hybrid DFT (HSE06) run on Ba2TlNbO6 (R-3), neutral Nb vacancy, 40-atom cell finished: calculated largest energy gap near the Fermi level = 2.627 eV, calculated E_LUMO − E_HOMO = 0.000 eV
rev-vdW-DF2 run on Cd₄Ba₄P₄BrCl₃ (#160) (remark: doubtful) finished: m_h* (harmonic average over directions) = 0.347 mₑ
DFT (r2SCAN) run on Zn₂La₂SiGe (#12) finished: density of states within about 0.4 eV of the Fermi energy = 0.555 states/eV per atom, polycrystalline shear modulus in the Voigt-Reuss-Hill approximation = 60.32 GPa, VRH-averaged elastic modulus E = 144.4 GPa, E_mix (ref. LaZnSi and LaZnGe, both P63/mmc) = -0.829 meV per atom, Poisson's ratio (Voigt–Reuss–Hill average) = 0.197, longitudinal wave speed c_L in a polycrystal = 5.088 km/s
WC run on HgMg₃Se₄ (#215) finished: average electron effective mass = 0.14 mₑ
DFT (r2SCAN) run on In5P3Sb2 (C2), (100) surface, 9.7 Å film finished: ⟨d_NN⟩ = 2.617 Å, slab thickness between the outermost nuclei = 9.402 Å, minimum distance between any two atoms = 2.539 Å
r2SCAN+D3(BJ)-ATM run on Y3CuO (Cmcm), (100) surface, 7.1 Å film (remark: doubtful: it includes the strain energy of another functional's geometry) finished: surface energy γ = 1.35 J/m2
vdW-DF2 run on NiRu₂Sc₃ (#123) finished: calculated band gap = 0.00 eV
DFT-PBEsol run on InYb₂Ge₂ (#127), In-site Ag, 1 out of 6 finished: ΔE_sub = 0.26 eV
DFT-PBEsol run on Mo₁₅Ta (#221), Mo-site Pb (site 2 of 4), 1 out of 30 finished: ΔE_sub = 2.09 eV
DFT (LDA) run on SnPtBaGe₂ (#107) finished: density of states within about 0.4 eV of the Fermi energy = 0.368 states/eV per atom
DFT (LDA) run on (010) MnCuSrTe₃ surface (#11), 8.3 Å thin film finished: density of states within about 0.2 eV of the Fermi energy = 0.325 states/eV per atom, spin polarization around the Fermi energy = 98.91 %, maximum local spin moment = 3.888 μB
DFT-PBEsol run on Sn₄Al₂Sr₃ (#12) finished: density of states within about 0.4 eV of the Fermi energy = 0.249 states/eV per atom
r2SCAN+D3(BJ) run on antifluorite Mg₂Ge, Mg-site Bi, 1 out of 32 (remark: doubtful: it includes the strain energy of another functional's geometry) finished: ΔE_sub = 2.27 eV
DFT (r2SCAN) run on (11-20) AuNb₄SiC₂ surface (#187), 6.3 Å thin film finished: density of states within about 0.2 eV of the Fermi energy = 0.475 states/eV per atom
DFT (r2SCAN) run on RuSrTeO₆ (#149), O-site F, 1 out of 18 finished: ΔE_sub = -0.60 eV
DFT-PBEsol run on tavorite-type CoLiSO₄F, Co-site Fe (site 1 of 2), 1 out of 4 finished: net spin magnetic moment per cell = 13 μB, maximum local spin moment = 3.598 μB
DFT-PBEsol run on Co₂Cu₂In₃Sb₃ (#156) finished: minimum optical phonon frequency ω_min at the Γ point (imaginary modes negative) = 51.27 cm-1
non-SCC DFTB+LJ (tight binding) run on h-BN (#194) finished: calculated minimum vertical band gap = 3.948 eV; vs observed: BN (hexagonal (layered), P63/mmc): smallest direct gap = 6.42 eV (film, 300 K, photocurrent excitation spectroscopy)
PBEsol+DMFT run on VMo₃S₆Se₂ (#187), Mo-site Bi (site 2 of 2), 1 out of 9 finished: maximum long-time d-shell magnetic moment in the paramagnetic phase = 0.537 μB, largest instantaneous d-shell moment m_inst = 1.835 μB
DFT (r2SCAN) run on Ca2Rh2Zn (C2/c), (100) surface, 14.1 Å film finished: density of states within about 0.2 eV of the Fermi energy = 0.480 states/eV per atom
hybrid DFT (HSE06) run on PdCuLaSb₂ (#129), neutral B interstitial defect, calculated in a cell of 40 atoms finished: density of states within about 0.4 eV of the Fermi energy = 0.259 states/eV per atom
DFT-PBEsol run on InBaP (#62) finished: density of states within about 0.4 eV of the Fermi energy = 0.212 states/eV per atom, polycrystalline shear modulus in the Voigt-Reuss-Hill approximation = 25.67 GPa, VRH-averaged elastic modulus E = 64.28 GPa, Poisson's ratio (Voigt–Reuss–Hill average) = 0.252, longitudinal wave speed c_L in a polycrystal = 3.796 km/s, shear sound speed (polycrystalline) = 2.185 km/s
DFT (r2SCAN) run on VMo4 (R-3m) finished: V/N = 15.1 Å^3/atom
hybrid DFT (HSE06) run on InAgMg₂Se₄ (#121), In-site Si, 1 out of 5 finished: calculated largest energy gap near the Fermi level = 2.043 eV, calculated E_LUMO − E_HOMO = 0.000 eV